formula  space group  system  functional  remark  result  lab value
IrAlCu2  P4mm  -  LDA  -  volume per atom 12 A^3/atom  -
Ca3SeC3  P-6m2  -0.75% uniaxial strain along [0001]  B3LYP  -  lowest Γ-point phonon frequency excluding acoustic modes (imaginary reported as negative) 82.33 cm^-1  -
trigonal ordered VS$_{1.5}$Te$_{0.5}$  P3m1, No. 156  -  r²SCAN+rVV10  -  electronic DOS in a window of about ±0.2 eV centered on the Fermi energy 0.514 states/eV per atom; spin polarisation of the electronic states near the Fermi level 83.08 %; maximum atom-resolved spin moment 1.345 μ_B  -
rhombohedral ClCs$_{2}$F  R$\bar{3}$m, No. 166  -  HSE06  -  lattice parameter along the a axis 4.585 angstrom; c-axis lattice parameter 22.98 angstrom; density ρ 3.815 g/cc; mean nearest-neighbour (NN) spacing 3.193 angstrom  -
monoclinic In$_{3}$Na$_{3}$S$_{2}$Se$_{4}$  C2/m, No. 12  -  SOGGA11  -  formation energy -0.8 eV atom⁻¹  -
tetragonal Si$_{5}$Sn  I$\bar{4}$m2, No. 119  -  PBEsol  -  θ$_{D}$ from elastic constants 467.4 K  -
CdZrZn2  P4/mmm  -  HSE06  -  volume per atom 18 A^3/atom  -
HfTe  P-6m2  -  r2SCAN  -  electronic DOS in a window of about ±0.2 eV centered on the Fermi energy 0.114 states/eV per atom  -
α′-Ag$_{3}$In  Pm$\bar{3}$m, No. 221  +1% uniaxial deformation along [111]  AM05  doubtful: the k-mesh, or the interpolation on it, may be too coarse  energy difference ΔE with respect to the unstrained lattice 0.210 meV atom⁻¹; uniaxial stress (tension positive) 0.610 GPa  -
Ag4S3O3  P1  -  r²SCANh  doubtful  calculated smallest direct gap 0.859 eV  -
SrTiO3  P21/m  -  PET-MAD-S 1.6+D3(BJ) (machine-learned potential)  -  volume per atom 16 A^3/atom  SrTiO3 (Pm-3m): volume = 11.91 Å³/atom (diffraction)
monoclinic ordered CuAlSe$_{0.5}$S$_{0.5}$Te  C2, No. 5  -  r2SCAN  -  density ρ 4.832 g/cc; mean nearest-neighbour (NN) spacing 2.391 angstrom; lattice parameter along the a axis 12.69 angstrom; b 5.762 angstrom; c-axis lattice parameter 5.757 angstrom; lattice parameter β (conventional cell) 116.7 deg  -